First-principles data

In the lab, CaWO4 (I41/a) shows a volume of 13.03 Å³/atom (diffraction).
Task: estimate the hybrid DFT (HSE06) result for CaWO4 (I41/a).
Answer: mean atomic volume 13.2 A^3/atom

Q: What does CAM-B3LYP+SOC give for CsAgPo (P4/nmm) (+3% biaxial strain in the (001) plane)?
A: The mean atomic volume is 41.4 A^3/atom.